With r2SCAN+rVV10, we obtain for ordered Mg0.75Cd0.25S (P-4m2, tetragonal) a G of 19 GPa and a Young's modulus E of 52 GPa.
With DFT-r2SCAN, we obtain for a CuLuSrS3(130) slab (Cmcm, orthorhombic) a valence band maximum below the vacuum level of 4.2 eV.
With r2SCAN, with the LDA for the positron, we obtain for Zn5Ir3 (Cmmm, orthorhombic) (vacancy: Ir1) a positron bulk lifetime τb of 113 ps.
With DFT-r2SCAN, we obtain for ordered Mg0.5Hg0.25Cd0.25Se (I-42m, tetragonal) a high-frequency dielectric constant ε∞ (r2SCAN) of 5.85.
Calculations on RuY3 (Pnma, orthorhombic) with DFT-r2SCAN yield a magnetic moment per atom of 0.0 μ_B/atom.
With r2SCAN+rVV10, we obtain for CaZrSi2O7 (C2) a calculated density of 3.67 g/cm3, a signed distance to the hull of all other phases (positive above) of 14 meV/atom and a cohesion energy of 6.83 eV/atom. In experiments on it, the density is 3.62 g/cm³ (gittinsite, calculated from X-ray cell).
Calculations on MgW2O6 (Pmn21) with r2SCAN+U+rVV10 yield a maximum on-site magnetic moment of 0.40 μB and a saturation magnetisation μ_0M_s of 0.00 T.
With r2SCAN+rVV10, we obtain for Sr2SeBr2 (P-3m1, trigonal) an average volume per atom of 34 Å3/atom.
With DFT-r2SCAN, we obtain for NiBa6Na2 (Fm-3m, cubic) a magnetic moment per atom of 0.1 μ_B/atom.
With DFT-r2SCAN, we obtain for the (310) surface of ScZr4N (C2/c) a surface energy of 1.8 J m-2.
With the study of a molecule's splitting in DFT (r2SCAN, on a path from the gas that only a learned potential relaxed), we obtain for a rhombohedral Nb2PbO6(11-20) slab (R3m, rhombohedral) (remark: on (11−20)) a dissociative adsorption barrier of gas-phase H2O with the functional used in this calculation of 0.00 eV.
With DFT (LDA), we obtain for an OsZr(100) slab (Pm-3m, cubic) a surface energy of 2.9 J m-2.
Calculations on zircon-type VLuO4 (I4_1/amd, tetragonal) with r2SCAN for the defects, against the other code's G0W0 band edges yield a Fermi-level limit for hole doping measured upward from the one-shot GW valence band top of 1.26 eV and an n-type dopability limit EC − EF (EC from one-shot GW) of -0.55 eV.
Calculations on La3AlGe (Fmmm) with DFT-r2SCAN yield a magnetic moment per atom of 0.0 μ_B/atom.
Calculations on W2CrAlO8 (P2/c, monoclinic) with r2SCAN+U yield an average volume per atom of 10 Å3/atom.
With DFT-r2SCAN, we obtain for Cu2BaGe (P6_3/mmc, hexagonal) a calculated density of 6.34 g/cm3, a signed distance to the hull of all other phases (positive above) of 79 meV/atom, a cohesion energy of 3.71 eV/atom and a density of states at the Fermi level of 0.38 per eV per atom.
With r2SCAN+rVV10, we obtain for VSe2Br2 (P-1, triclinic) a calculated band gap of 1.2 eV.
With r2SCAN+rVV10, we obtain for anti-K2NiF4-type Ca4Sb2O an average volume per atom of 25 Å3/atom. As measured, it has a volume of 25.53 Å³/atom (diffraction).
With r2SCAN+rVV10, we obtain for Ga3AsTeSe2 (Cm, monoclinic) an average volume per atom of 25 Å3/atom.
Calculations on a CdYCaNaF8(112) slab (I-4m2, tetragonal) with DFT-r2SCAN yield a valence band maximum below the vacuum level of 8.6 eV.
Calculations on PdFe3As8 (P2/m, monoclinic) with DFT-r2SCAN yield a G of 88 GPa and a Young's modulus E of 210 GPa.
Calculations on Zn7Mo (Fm-3m, cubic) with DFT-r2SCAN yield a G of 51 GPa and a Young's modulus E of 135 GPa.
Calculations on ZnHf4N2 (Cmcm, orthorhombic) with r2SCAN+rVV10 yield a G of 122 GPa and a Young's modulus E of 303 GPa.
Calculations on Bi2Mg2Ca (P-3m1, trigonal) with r2SCAN+rVV10 yield a compression modulus of 40 GPa. When Bi2Mg2Ca (P-3m1) is measured, the bulk modulus is 36 GPa (resonant ultrasound spectroscopy).